DFT results

crystal	symmetry	system	theory	remark	result	experimental value
MoP<sub>2</sub> (molybdenum diphosphide)	#36	-	r2SCAN meta-GGA	-	DOS near E<sub>F</sub> (about ±0.4 eV) 0.161 states/eV per atom	-
MoAl<sub>5</sub>	#167	Zn<sub>Mo</sub> center, substituted fraction x = 1/8	r2SCAN meta-GGA	-	DOS near E<sub>F</sub> (about ±0.4 eV) 0.302 states/eV per atom	-
VPd4Ni3Ge4	Amm2	neutral V interstitial, 36-atom cell	r2SCAN meta-GGA	doubtful	DOS near E<sub>F</sub> (about ±0.4 eV) 0.497 states/eV per atom; spin polarisation in the vicinity of the Fermi level -10.39 %; net spin magnetization integrated over the cell 4.955 μ_B; largest atomic spin magnetic moment 1.491 μ_B	-
Pt6ZnSb	P4/mmm	neutral C interstitial, 32-atom cell	SOGGA	-	DOS near E<sub>F</sub> (about ±0.4 eV) 0.422 states/eV per atom	-
BaMgAl<sub>3</sub>	#119	Li<sub>Mg</sub> center, substituted fraction x = 1/9	r2SCAN meta-GGA	-	DOS near E<sub>F</sub> (about ±0.4 eV) 0.360 states/eV per atom	-
Ba<sub>3</sub>Zr<sub>2</sub>TaO<sub>9</sub>	#164	N<sub>O</sub> center (next to 2 Zr), substituted fraction x = 1/18	DFT (PBEsol)	-	DOS near E<sub>F</sub> (about ±0.4 eV) 0.143 states/eV per atom	-
Ba2AuSn3	Fmmm	Pt substituting for Au, 1 in 4	N12	-	DOS near E<sub>F</sub> (about ±0.4 eV) 0.469 states/eV per atom	-
Sr<sub>2</sub>Au<sub>2</sub>Bi	#127	-	DFT-LDA	-	DOS near E<sub>F</sub> (about ±0.4 eV) 0.498 states/eV per atom	-
Cr<sub>5</sub>Te<sub>6</sub>Se<sub>2</sub>	#12	neutral Vac<sub>Se</sub> center, supercell of 26 atoms	SCAN	-	DOS near E<sub>F</sub> (about ±0.4 eV) 0.291 states/eV per atom; spin polarisation in the vicinity of the Fermi level 74.20 %; net spin magnetization integrated over the cell 30.09 μ_B; largest atomic spin magnetic moment 3.517 μ_B	-
D022 vanadium trialuminide	-	Re<sub>Al</sub> center (site 2 of 2), substituted fraction x = 1/27	DFT (PBEsol)	-	DOS near E<sub>F</sub> (about ±0.4 eV) 0.480 states/eV per atom	-
Au<sub>7</sub>CuIn<sub>2</sub>Sb<sub>2</sub>	#12	neutral Cu<sub>In</sub> center, supercell of 24 atoms	r2SCAN meta-GGA	-	DOS near E<sub>F</sub> (about ±0.4 eV) 0.413 states/eV per atom	-
full-Heusler ScPd<sub>2</sub>Pb	-	Bi<sub>Pb</sub> center, with 25% bismuth	WC	-	DOS near E<sub>F</sub> (about ±0.4 eV) 0.476 states/eV per atom	-
Pt<sub>4</sub>Au	#12	-	HISS	-	DOS near E<sub>F</sub> (about ±0.4 eV) 0.820 states/eV per atom	-
Ti<sub>3</sub>Ta<sub>3</sub>Ge<sub>4</sub>	#5	Si<sub>Ge</sub> center (site 2 of 3), substituted fraction x = 1/12	r2SCAN meta-GGA	-	DOS near E<sub>F</sub> (about ±0.4 eV) 0.356 states/eV per atom	-
Ti3W5	C2/m	neutral C interstitial, 24-atom cell	HISS	-	DOS near E<sub>F</sub> (about ±0.4 eV) 0.575 states/eV per atom	-
NbW3S2Se6	Imm2	neutral Se-on-W antisite (next to 4 S and 2 Se), 24-atom cell	DFT-LDA	-	DOS near E<sub>F</sub> (about ±0.4 eV) 0.243 states/eV per atom	-
full-Heusler FeCo<sub>2</sub>Ge	-	Mo<sub>Co</sub> center, substituted fraction x = 1/16	DFT (PBEsol)	-	DOS near E<sub>F</sub> (about ±0.4 eV) 1.071 states/eV per atom; spin polarisation in the vicinity of the Fermi level -57.15 %; net spin magnetization integrated over the cell 41.29 μ_B; largest atomic spin magnetic moment 2.844 μ_B	-
Pt<sub>2</sub>Si (diplatinum silicide)	#157	Sc<sub>Pt</sub> center (11-fold site), substituted fraction x = 1/18	SOGGA	-	DOS near E<sub>F</sub> (about ±0.4 eV) 0.217 states/eV per atom	-
B2 TiRu	-	Al<sub>Ru</sub> center, substituted fraction x = 1/16	optB88-vdW	-	DOS near E<sub>F</sub> (about ±0.4 eV) 0.402 states/eV per atom	-
Ti12PtIn3	P4/mmm	-	HSE06 hybrid DFT	-	DOS near E<sub>F</sub> (about ±0.4 eV) 0.914 states/eV per atom	-
Heusler TiCo<sub>2</sub>Al	-	Ta<sub>Co</sub> center, substituted fraction x = 1/16	DFT (PBEsol)	-	DOS near E<sub>F</sub> (about ±0.4 eV) 0.694 states/eV per atom; spin polarisation in the vicinity of the Fermi level 14.08 %; net spin magnetization integrated over the cell 4.101 μ_B; largest atomic spin magnetic moment 0.536 μ_B	-
YZr<sub>2</sub>Ga<sub>9</sub>	#123	-	r²SCAN+SOC	doubtful	DOS near E<sub>F</sub> (about ±0.4 eV) 0.362 states/eV per atom	-
SrNi2Sb2	P4/nmm	neutral Ni vacancy (4-fold site), 30-atom cell	DFT (PBEsol)	-	DOS near E<sub>F</sub> (about ±0.4 eV) 0.578 states/eV per atom	-
W<sub>4</sub>Ag	#87	Mg<sub>Ag</sub> center, substituted fraction x = 1/5	HISS	-	DOS near E<sub>F</sub> (about ±0.4 eV) 0.530 states/eV per atom	-
double perovskite Ba₂CoWO₆	-	-	r2SCAN meta-GGA	-	DOS near E<sub>F</sub> (about ±0.4 eV) 0.322 states/eV per atom; spin polarisation in the vicinity of the Fermi level -99.89 %; largest atomic spin magnetic moment 2.696 μ_B	ordered moment = 2 μB (for Co, at 2 K, by neutron diffraction, on a powder)
Ca<sub>2</sub>TiIr<sub>3</sub>	#194	-	DFT (PBEsol)	-	DOS near E<sub>F</sub> (about ±0.4 eV) 0.692 states/eV per atom	-
HfNi<sub>2</sub>Cu	#139	Zr<sub>Hf</sub> center, substituted fraction x = 1/8	OFR2	-	DOS near E<sub>F</sub> (about ±0.4 eV) 0.410 states/eV per atom	-
Mg<sub>4</sub>Pt<sub>5</sub>Al	#123	In<sub>Al</sub> center, substituted fraction x = 1/4	HSE06 hybrid DFT	-	DOS near E<sub>F</sub> (about ±0.4 eV) 0.202 states/eV per atom	-
TaNbCo<sub>3</sub>Cu	#38	-	r²SCAN-L	-	DOS near E<sub>F</sub> (about ±0.4 eV) 1.366 states/eV per atom	-
Sr<sub>4</sub>ZnIn	#123	neutral B<sub>i</sub> center, supercell of 24 atoms	HSE06 hybrid DFT	-	DOS near E<sub>F</sub> (about ±0.4 eV) 0.647 states/eV per atom	-
Ge<sub>3</sub>C<sub>4</sub>	#8	Si<sub>Ge</sub> center (site 4 of 6), substituted fraction x = 1/18	HSE06 hybrid DFT	-	DOS near E<sub>F</sub> (about ±0.4 eV) 0.125 states/eV per atom	-
In<sub>4</sub>N<sub>2</sub>PSb	#38	-	MVS	-	DOS near E<sub>F</sub> (about ±0.4 eV) 0.131 states/eV per atom	-